DFT results

[DFT-PBEsol] Sn (tin), (110) slab, ca. 10 Å thick, outermost tin exchanged for silicon: vacuum work function = 4.82 eV
[DFT-PBE] Sc2Pt3Si2, (010) film, about 9 Å thick: vacuum work function = 3.75 eV
[DFT-PBE] hcp iron (11-20), 6.1 Å thin film (remark: doubtful): vacuum work function = 3.88 eV; vs measured: Fe (bcc, Im-3m): work function 4.7 eV (photoelectric)
[DFT-PBE] PtZrSi2 (010) in Pmc2_1, No. 26, 6.9 Å thin film: vacuum work function = 2.98 eV
[RPBE] Mo2WNbS8 in Pm, No. 6, 2D form, 1-layer-thick film: vacuum work function = 5.76 eV
[DFT-PBEsol] hexagonal graphite (carbon), 2D form, 5 ML (remark: doubtful): vacuum work function = 4.38 eV; vs measured: C (graphene, P63/mmc): work function 4.31 eV (monolayer, film, 300 K, scanning Kelvin probe microscopy with gold-calibrated tip)
[DFT-PBE] VTiO4 in Cmmm, (100) surface, 13.0 Å film: vacuum work function = 5.68 eV
[RPBE] TiGeS2Se2, 2D form (remark: doubtful): vacuum work function = 5.64 eV
[DFT-PBE] FeRuV2 (110) in P4/mmm, No. 123, 4.1 Å thin film (remark: doubtful): vacuum work function = 4.25 eV
[DFT-PBEsol] LuNi2B2C (lutetium nickel borocarbide) in I4/mmm, No. 139, (100)-oriented surface, 7.0 Å thin film: vacuum work function = 4.03 eV
[DFT-r2SCAN] Ge2SiC in P3m1, (11-20) surface, 5.3 Å film: vacuum work function = 5.21 eV
[PBE+rVV10L] Al4Te2SeS, P substituting for S in a sheet, 1 in 4 (remark: doubtful): vacuum work function = 4.90 eV
[DFT-r2SCAN] SnPtCdLi (110) in F-43m, No. 216, 4.6 Å thin film: vacuum work function = 4.14 eV
[DFT-PBEsol] hcp Ag in P63/mmc, (0001) surface, 7.1 Å film (remark: doubtful: the k-mesh, or the interpolation on it, may be too coarse): vacuum work function = 4.59 eV; vs measured: Ag (phase not stated): work function 4.26 eV (polycrystal, not well substantiated, photoelectric)
[DFT-r2SCAN] Ta2O5 (tantala), (010) slab, ca. 13 Å thick, outermost oxygen exchanged for sulfur: vacuum work function = 4.34 eV
[revPBE] Pd3Rb2Se4 (010) in Fddd, No. 70, 5.7 Å thin film: vacuum work function = 3.05 eV
[DFT-PBE] TaN (tantalum mononitride) in P-62m, No. 189, (10-10)-oriented surface, 12.0 Å thin film: vacuum work function = 3.88 eV; vs measured: TaN (phase not stated): work function 4.3 eV (film, approximate, gate metal)
[rSCAN] Co3Fe, (001) slab, around 8 Å thick, {111} surface in the parent cubic setting, substitutional Mn on the outermost Fe sites: vacuum work function = 5.03 eV
[DFT-PBEsol] NiPtGeSi (010) in P2_1/m, No. 11, 5.3 Å thin film (remark: doubtful: the cell's symmetry or starting geometry may have kept it from a lower structure): vacuum work function = 4.80 eV
[PW91] CrTa3Se8, 2D form: vacuum work function = 4.77 eV
[DFT-PBEsol] SnZrSe4 in P2/m, No. 10, 2D form, 2 ML: vacuum work function = 5.85 eV
[DFT-PBEsol] Cs2WCl6, (110) film, about 7 Å thick, with I for the outermost Cl: vacuum work function = 4.31 eV
[DFT-PBEsol] BaThTe4 in C2/m, (110) surface, 17.1 Å film: vacuum work function = 4.47 eV
[DFT-PBEsol] NiTaSi2 (100) in Pmn2_1, No. 31, 4.1 Å thin film: vacuum work function = 4.34 eV